ZrO2 in Pbcn; GGA-PBEsol; directionally averaged hole effective mass (harmonic mean) 1.994 m_e; Voigt–Reuss–Hill shear modulus 48.93 GPa; Hill-averaged Young's modulus 128.3 GPa; ν$_{H}$ 0.311; longitudinal wave speed c$_{L}$ in a polycrystal 5.659 km/s; polycrystalline shear wave velocity 2.963 km/s; vs experiment: ZrO2 (P21/c): Young's modulus 244 GPa (powder, compiled measurements extrapolated to zero porosity); ZrO2 (monoclinic, P21/c): shear modulus 97 GPa (polycrystal, extrapolated to zero porosity); ZrO2 (phase not stated): Poisson's ratio 0.31 (engineering ceramic), longitudinal speed of sound 7020 m/s (ceramic, sample density 5.70 g/cm3), transverse speed of sound 3660 m/s (ceramic, sample density 5.70 g/cm3)
Mg$_{6}$ZnAl in P-6m2, V$_{Al}^{×}$, relative to the pure elements, supercell of 48 atoms; MACE-MPA-0 (machine-learned potential); formation energy E$_{f}$ 0.78 eV
RuAl$_{6}$Si$_{2}$ in P31m, Al$_{Si}^{×}$, relative to the pure elements, supercell of 27 atoms; r²SCAN; formation energy E$_{f}$ 0.43 eV
HfPtSi in P2$_{1}$/m; GGA-PBEsol; bulk modulus K 208 GPa
Sr$_{5}$CaZn$_{6}$ in C2/m, Hf$_{Sr}$ (site 3 of 3), site fraction 1/15; r²SCAN+SOC (remark: doubtful: it includes the strain energy of another functional's geometry); energy of substitution 0.55 eV
Zr2Te in C2/m; r²SCAN; electronic DOS in a window of about ±0.4 eV centered on the Fermi energy 0.735 states/eV per atom
Ba3Ca, (110) film, about 14 Å thick, with Sr for the outermost Ba; HSE; calculated band gap E$_{g}$ 0.00 eV
In$_{4}$AlN$_{3}$P$_{2}$(11-20) in R3m, t$_{film}$ = 5.5 Å; HISS+SOC (remark: doubtful: this k-mesh is coarse for a metal); ionisation energy 5.73 eV